DFT results

When a neutral Mo-on-Ta antisite in Ta2NbMoSe8 (P-6m2) (36-atom cell) is calculated with rVV10, the electronic DOS in a window of about ±0.4 eV centered on the Fermi energy is 0.559 states/eV per atom. We ran r2SCAN+rVV10 on neutral cobalt on the germanium site in orthorhombic SrCo$_{2}$GeN (Cmcm, orthorhombic) (30-atom supercell) (remark: doubtful: the cells may be in different spin or electronic states, so their differences needn't come from the stated change) and found that its electronic DOS in a window of about ±0.4 eV centered on the Fermi energy is 0.451 states/eV per atom, its spin polarization near the Fermi level is 7.70 %, its net μ$_{spin}$ per cell is 3.167 μB and its largest local spin magnetic moment μ$_{spin}$ is 2.133 μB. Experimentally, V5S8 (C2/m) has an ordered moment of 1.5 μB (for V, neutron diffraction). We ran vdW-DF2 on monoclinic V$_{5}$S$_{8}$ (C2/m, monoclinic) and found that its electronic DOS in a window of about ±0.4 eV centered on the Fermi energy is 0.762 states/eV per atom, its spin polarization near the Fermi level is 14.90 % and its largest local spin magnetic moment μ$_{spin}$ is 1.602 μB. We ran HSE on trigonal Ta$_{9}$MoNb$_{2}$C$_{6}$ (P3m1, trigonal) (dopant pair: middle) and found that its electronic DOS in a window of about ±0.4 eV centered on the Fermi energy is 0.244 states/eV per atom. We ran mBEEF on tetragonal Y$_{2}$Sc$_{2}$Ge$_{2}$N (I4/mmm, tetragonal) and found that its electronic DOS in a window of about ±0.4 eV centered on the Fermi energy is 0.604 states/eV per atom. We ran r²SCAN on a neutral interstitial hydrogen atom in trigonal YSc$_{2}$S$_{3}$ (P-3m1, trigonal) (24-atom supercell) and found that its electronic DOS in a window of about ±0.4 eV centered on the Fermi energy is 0.458 states/eV per atom. We ran GGA-PBEsol on orthorhombic Sc$_{3}$Hf (Pmmn, orthorhombic) and found that its electronic DOS in a window of about ±0.4 eV centered on the Fermi energy is 1.479 states/eV per atom, its isotropic shear modulus μ (Hill approximation) is 40.62 GPa, its E$_{Hill}$ is 102.0 GPa, its highest Gamma-point phonon wavenumber of the calculated cell is 217.4 cm⁻¹, its Poisson's ratio ν$_{H}$ in the Hill approximation is 0.256 and its polycrystalline longitudinal sound velocity is 4.660 km s⁻¹. When monoclinic La$_{2}$RuRhGe$_{4}$ (Pm, monoclinic) is calculated with GGA-PBEsol, the electronic DOS in a window of about ±0.4 eV centered on the Fermi energy is 0.418 states/eV per atom. When tetragonal Ba$_{4}$Ag$_{8}$SnBiAs$_{6}$ (I-42m, tetragonal) is calculated with r²SCAN (remark: doubtful), the electronic DOS in a window of about ±0.4 eV centered on the Fermi energy is 0.310 states/eV per atom. When a substitutional ruthenium impurity at the iron site in tetragonal Fe$_{2}$CoNi$_{4}$ (I4/mmm, tetragonal) (25% Ru doping) is calculated with vdW-DF-cx, the electronic DOS in a window of about ±0.4 eV centered on the Fermi energy is 1.402 states/eV per atom, the spin polarization near the Fermi level is -22.90 %, the net μ$_{spin}$ per cell is 13.02 μB and the largest local spin magnetic moment μ$_{spin}$ is 2.417 μB. When orthorhombic NbV$_{3}$Mo$_{2}$Si$_{4}$ (Amm2, orthorhombic) is calculated with r2SCAN-L, the electronic DOS in a window of about ±0.4 eV centered on the Fermi energy is 0.763 states/eV per atom. We ran GGA-PBEsol on a substitutional aluminum impurity at the gallium site in cubic CoGaSn (F-43m, cubic) (site fraction 1/8) and found that its electronic DOS in a window of about ±0.4 eV centered on the Fermi energy is 0.697 states/eV per atom. We ran r²SCAN on CaCu2Zn9 (P6/mmm) and found that its electronic DOS in a window of about ±0.4 eV centered on the Fermi energy is 0.240 states/eV per atom. We ran HSE on hexagonal SrPtSb (P-6m2, hexagonal) (remark: doubtful) and found that its electronic DOS in a window of about ±0.4 eV centered on the Fermi energy is 0.361 states/eV per atom. When Cl substituting for S in 2H-NbS2 (P63/mmc) (1 in 16) is calculated with GFN1-xTB (tight binding) (remark: doubtful: it relaxed to a cell whose proportions differ from the given one's by over 8%), the electronic DOS in a window of about ±0.4 eV centered on the Fermi energy is 0.919 states/eV per atom. We ran GGA-PBEsol on monoclinic Ag$_{2}$Al (P2/m, monoclinic) and found that its electronic DOS in a window of about ±0.4 eV centered on the Fermi energy is 0.238 states/eV per atom. When tetragonal MnIr$_{8}$ (I4/mmm, tetragonal) is calculated with optPBE-vdW, the electronic DOS in a window of about ±0.4 eV centered on the Fermi energy is 0.888 states/eV per atom, the spin polarization near the Fermi level is 5.94 % and the largest local spin magnetic moment μ$_{spin}$ is 2.036 μB. When Ca substituting for Sr in Sr3Ni4Cu4 (I-42m) (1 in 9) is calculated with SG4 (remark: doubtful: the average over energy may be far from the value at the Fermi level itself, and can even change the other way), the electronic DOS in a window of about ±0.4 eV centered on the Fermi energy is 0.774 states/eV per atom. When Cd substituting for Pt (site 2 of 2) in D024 TiPt3 (P63/mmc) (8.33% Cd) is calculated with GGA-PBEsol, the electronic DOS in a window of about ±0.4 eV centered on the Fermi energy is 0.675 states/eV per atom. When a substitutional lanthanum impurity at the calcium site in rhombohedral CaTaAs$_{2}$ (R-3m, rhombohedral) (site fraction 1/7) is calculated with GGA-PBEsol, the electronic DOS in a window of about ±0.4 eV centered on the Fermi energy is 0.441 states/eV per atom. We ran HSE on a substitutional magnesium impurity at the zirconium site in tetragonal ZrS (P4/nmm, tetragonal) (12.5% Mg doping) and found that its electronic DOS in a window of about ±0.4 eV centered on the Fermi energy is 0.404 states/eV per atom. We ran r²SCAN on a neutral vacant scandium site (site 3 of 5) in tetragonal MgSc$_{14}$Hf (P4/mmm, tetragonal) (32-atom supercell) and found that its electronic DOS in a window of about ±0.4 eV centered on the Fermi energy is 1.623 states/eV per atom. We ran HSE on neutral yttrium on the indium site in cubic YScAgIn (F-43m, cubic) (32-atom supercell) and found that its electronic DOS in a window of about ±0.4 eV centered on the Fermi energy is 0.626 states/eV per atom. When tetragonal WPt$_{12}$Cu$_{3}$ (P4/mmm, tetragonal) is calculated with HSE, the electronic DOS in a window of about ±0.4 eV centered on the Fermi energy is 0.592 states/eV per atom, the isotropic shear modulus μ (Hill approximation) is 81.23 GPa, the E$_{Hill}$ is 220.2 GPa, the single-crystal elastic constant C11 is 339.5 GPa, the single-crystal elastic constant C12 is 198.0 GPa and the single-crystal elastic constant C13 is 218.8 GPa.